First-principles data

- BaGd2ZnO5 [Pnma]: DFT (PBE) unit-cell parameter a 12.551 Å, b lattice parameter 5.805 Å, c-axis length 7.218 Å [experiment: a = 12.494, b = 5.774, c = 7.157 Å (diffraction, on the paper's own axes)]
- cubic GeTe: r2SCAN+D3 ΔEf 0.0 eV atom⁻¹ [experiment: GeTe (R3m): formation enthalpy = -7.8 kcal/mol, or -0.169 eV/atom (298 K)]
- CsH2PO4 [P2_1/m]: revPBE atomic volume 17 Å³ per atom [experiment: volume = 14.67 Å³/atom (diffraction)]
- marcasite-type OsP2: B3LYP calculated min. direct gap 2.09 eV
- rock-salt EuS [Fm-3m]: BLYP Γ-point TO mode frequency 170 cm⁻¹ [experiment: zone-centre TO phonon = 178.4 cm⁻¹ (cubic, IR measurement)]
- fluorite-type SrCl2 [Fm-3m]: PBE+D3 isotropic shear modulus 14.4 GPa, effective isotropic Young modulus Y 38.1 GPa, Poisson coefficient ν in the isotropic approximation 0.327, single-crystal elastic constant C11 71.4 GPa, single-crystal elastic constant C12 19.3 GPa, single-crystal elastic constant C13 19.3 GPa [experiment: shear modulus = 14.69 GPa (fluorite, 300 K, Hill average from single-crystal constants, resonance), Poisson's ratio = 0.313 (fluorite, single crystal, 300 K, isotropic Hill average from single-crystal elastic constants, ultrasonic pulse), C11 = 70.2 GPa (195 K, ultrasonic pulse echo), C12 = 16.4 GPa (195 K, ultrasonic pulse echo)]
- Fe2P-type Pt2Ge [P-62m]: SCAN ΔEf -0.4 eV atom⁻¹
- SrMgSnSe4 [Fdd2]: vdW-DF2 atomic volume 32 Å³ per atom [experiment: volume = 28.47 Å³/atom (293 K, diffraction)]
- ThO2 [Fm-3m]: vdW-DF-cx ΔEf -4.0 eV atom⁻¹ [experiment: formation enthalpy = -1221.7 kJ/mol, or -4.2207 eV/atom (298 K)]
- scheelite-type PbMoO4: HSE06 hybrid DFT unit-cell parameter a 5.462 Å, c-axis length 12.172 Å [experiment: a = 5.43, c = 12.11 Å (wulfenite)]
- Mo2C [Pbcn]: PBE+D3 ΔEf -0.2 eV atom⁻¹ [experiment: formation enthalpy = -52.3 kJ/mol, or -0.181 eV/atom (orthorhombic, 298 K)]
- C54 TiSi2: SCAN bulk modulus B0 150 GPa [experiment: bulk modulus = 148.9 GPa (single crystal, Hill average of Nakamura's measured elastic constants)]
- RbInS2 [C2/c]: r2SCAN meta-GGA calculated band gap 2.7 eV
- zinc-blende BP: r2SCAN+D4 (remark: without LO-TO splitting) highest phonon wavenumber at q = 0 (without LO–TO splitting) 828 cm⁻¹ [experiment: highest zone-centre phonon = 794 cm⁻¹ (zinc blende, 300 K, Raman scattering)]
- cubic perovskite KZnF3: vdW-DF3-opt2 atomic volume 13 Å³ per atom [experiment: volume = 13.29 Å³/atom (diffraction)]
- TlInP2Se6 [P-1]: optB88-vdW atomic volume 27 Å³ per atom [experiment: volume = 26.06 Å³/atom (175 K, diffraction)]
- naquite (FeSi): r2SCAN meta-GGA isotropic shear modulus 134 GPa, effective isotropic Young modulus Y 328 GPa, Poisson coefficient ν in the isotropic approximation 0.222, single-crystal elastic constant C11 367 GPa, single-crystal elastic constant C12 112 GPa, single-crystal elastic constant C13 112 GPa [experiment: shear modulus = 116.5 GPa (ultrasonic interferometry with synchrotron X-rays), Young's modulus = 310 GPa, C11 = 316.7 GPa (single crystal, 300 K), C12 = 112.9 GPa (single crystal, 292.8 K, ultrasonic pulse-echo)]
- skutterudite CoAs3 [Im-3]: rev-vdW-DF2 isotropic shear modulus 86.2 GPa, effective isotropic Young modulus Y 208 GPa, Poisson coefficient ν in the isotropic approximation 0.204, single-crystal elastic constant C11 250 GPa, single-crystal elastic constant C12 50.5 GPa, single-crystal elastic constant C13 50.5 GPa
- haydeeite (Cu3Mg(OH)6Cl2): HSEsol calculated min. direct gap 3.97 eV
- rock-salt CaS: vdW-DF3-opt2 unit-cell parameter a 5.645 Å [experiment: a = 5.69 Å (cubic)]
- cubic MnV2O4: r2SCAN meta-GGA bulk modulus B0 177 GPa
- Ba4Ge3S9Cl2 [P6_3]: BEEF-vdW atomic volume 30 Å³ per atom [experiment: volume = 27.96 Å³/atom (293 K, diffraction)]
- Sr2SnS3F2 [Pnma]: vdW-DF-cx atomic volume 21 Å³ per atom [experiment: volume = 20.79 Å³/atom (diffraction)]
- L12 ScAl3: BEEF-vdW unit-cell parameter a 4.095 Å [experiment: a = 4.104 Å (cubic)]
- rutile GeO2 [P4_2/mnm]: AM05, Reuss's bound, as under hydrostatic pressure bulk modulus B0 215 GPa [experiment: bulk modulus = 265 GPa (rutile)]
- chalcopyrite ZnGeP2: PBE+D3 (remark: without LO-TO splitting) highest phonon wavenumber at q = 0 (without LO–TO splitting) 392 cm⁻¹ [experiment: highest zone-centre phonon = 399 cm⁻¹ (optical phonon spectroscopy)]
- CsHoZnTe3 [Cmcm]: RPBE atomic volume 40 Å³ per atom [experiment: volume = 35.31 Å³/atom (153 K, diffraction)]
- Mn3Sn [P63/mmc]: BEEF-vdW net magnetization 0.6 μB per atom
- ceria (CeO2) [Fm-3m], on the r2SCAN structure: r2SCAN with independent particles and HSE06's gap, where absorption reaches 1 per μm (remark: by direct transitions alone, 0.17 eV above the indirect gap) calculated optical band gap energy 3.69 eV [experiment: band gap = 3.19 eV]
- delta′-LiAl3: r2SCAN0 ΔEf -0.1 eV atom⁻¹
- LiH [Fm-3m]: r2SCAN0 Γ-point TO mode frequency 614 cm⁻¹ [experiment: zone-centre TO phonon = 590 cm⁻¹ (6Li isotope, infrared reflectivity)]
- calcite-type CoCO3: DFT (PBE) bulk modulus B0 116 GPa [experiment: bulk modulus = 125 GPa]